{"formula": "Cu1 Sb3 Zr2", "sg": "P4̄m2", "case": "compare: mixture", "xc": "DFT-LDA", "volume in LDA [Å³ per atom]": 20.90, "formation energy in LDA [eV per atom]": -0.522, "measured": "volume = 22.51 Å³/atom (diffraction)"}